Computed values

Formula  Symmetry  System  Functional  Remark  Result  lab value
Al3 Ni5  Cmmm  -1% equibiaxial strain in (100)  r2SCAN+rVV10  -  average volume per atom 11 A^3/atom  -
Al2 Ga4 N4 P1 Sb1  Cm  +1.5% equibiaxial strain in (100)  DFT (PBEsol)  -  N(E) within ~0.4 eV of E$_F$ 0.164 states/eV per atom; strain-induced change in total energy 5.316 meV/atom; mean in-plane stress σ$_∥$ (positive = tensile) 3.946 GPa  -
SrMgCu2Zn2  P-3m1  -  HISS  -  theoretical VBM–CBM gap 0.0 eV  -
rhombohedral WS$_2$  -  uniaxial [1-100] strain of -1.2%  DD-RSH-CAM  -  theoretical VBM–CBM gap 1.6 eV  unstrained WS2 (3R, R3m): optical gap = 2.07 eV
C3 Si2 Zr1  Imm2  uniaxial [010] strain of +3%  DFT (PBEsol)  -  lowest zone-centre optic mode frequency (negative when imaginary) 172.1 cm⁻¹  -
HfTeCl2  R3m  -  DFT (PBEsol)  without LO-TO splitting  maximum zone-center phonon frequency (no LO-TO splitting) 341 cm⁻¹  -
WMo3N4  P-3m1  -  N12  -  heat of formation -0.3 eV/atom  -
S  Cmcm  at p = 2 GPa  HSE06+D3  without LO-TO splitting  maximum zone-center phonon frequency (no LO-TO splitting) 777 cm⁻¹  S (Fddd) at ambient pressure: highest zone-centre phonon = 477 cm⁻¹ (the highest of the modes with A_g symmetry, below 20 K, by vibrational spectroscopy)
Cd1 O6 Te1 Ti1  P312  -  hybrid DFT (HSE06)  -  average volume per atom 12 A^3/atom  -
Al1 Hf1 Pd2  P6$_3$/mmc  -  DFT (r2SCAN)  -  a-axis length 4.265 Å; cell parameter along the c axis 8.539 Å; theoretical density 10.32 g cm⁻³; mean nearest-neighbour distance 2.636 Å  -
ordered PbSe$_{0.5}$Te$_{0.5}$  Pmm2  uniaxially strained by +2.4% along [010], zero transverse strain  DFT (r2SCAN)  without LO-TO splitting  maximum zone-center phonon frequency (no LO-TO splitting) 96 cm⁻¹  -
V2 W1  I4/mmm  cell parameters taken from Ta$_2$W  PBEsol+DMFT  -  maximum long-time d-shell magnetic moment in the paramagnetic phase 0.458 μ_B; largest instantaneous d-shell magnetic moment 1.983 μ_B; quasiparticle mass renormalisation 1.377  -
Ga1 Nb1  Cmcm  -1% equibiaxial strain in (010)  HSEsol  -  mean Fermi velocity ⟨v$_F$⟩ 5.020 10⁵ m/s; strain-induced change in total energy 3.597 meV/atom; mean in-plane stress σ$_∥$ (positive = tensile) -3.669 GPa  -
Mo2 N6 W1  C222  -  hybrid DFT (HSE06)  doubtful: it includes the strain energy of another functional's geometry  enthalpy of mixing ΔH$_{mix}$ from the P6422 end members WN$_2$ and MoN$_2$ 2.757 meV/atom  -
Al4 Cu1  R-3m  -  DFT (PBEsol)  -  ρλ along the c-axis 8.150 10⁻¹⁶ Ω m²  -
Al2 As2 Ga1 In1 Sb2  Pm  -1.5% equibiaxial strain in (010)  PET-OMAD-S (machine-learned potential)  -  strain-induced change in total energy 3.850 meV/atom; mean in-plane stress σ$_∥$ (positive = tensile) -1.526 GPa  -
S1 Sc4 Se3 Te2  C2  -  PET-MAD-S 1.6 (machine-learned potential)  -  G$_{VRH}$ 29.64 GPa; Hill-averaged Young's modulus 73.12 GPa; VRH Poisson's ratio 0.234; longitudinal sound velocity v$_l$ (polycrystalline) 4.409 km s⁻¹; polycrystalline transverse sound velocity 2.599 km s⁻¹; elastic-constant Debye temperature T$_D$ 287.1 K  -
Ag2 Au1 Zr1  I4/mmm  -  DFT (PBEsol)  without LO-TO splitting  maximum zone-center phonon frequency (no LO-TO splitting) 195 cm⁻¹  -
Al2 Bi1 Sb1 Sc2  I4mm  -  DFT (r2SCAN)  -  theoretical density 5.862 g cm⁻³; mean nearest-neighbour distance 2.926 Å; a-axis length 4.313 Å; cell parameter along the c axis 14.45 Å; ⟨d⟩ from the Al site to its 12 NNs 3.015 Å  -
Se6 Ti2 Zr1  R-3  +4.5% (0001) biaxial strain, out-of-plane dimension fixed  HSE06+D3(BJ)  -  theoretical VBM–CBM gap 0.3 eV  -
Ga3 P2 Sb1  I-4m2  +2.4% equibiaxial strain in (001)  DFT (PBEsol)  -  average volume per atom 23 A^3/atom  -
As1 B2 K6 P3  P1  -  DFT (PBEsol)  -  average ε$_∞$ 4.569; mean long-wavelength refractive index 2.138  -
La2 Mg3 Sr1  P4/mmm  -  DFT (PBEsol)  -  ab-plane ρ × λ 20.68 10⁻¹⁶ Ω m²; ρλ along the c-axis 20.71 10⁻¹⁶ Ω m²; VRH Poisson's ratio 0.245  -
SrO2  Cmcm  +0.75% uniaxial strain along [001]  DFT (r2SCAN)  -  d$_{max}$ from O to its first coordination shell 1.496 Å; average lateral strain -0.188 %  -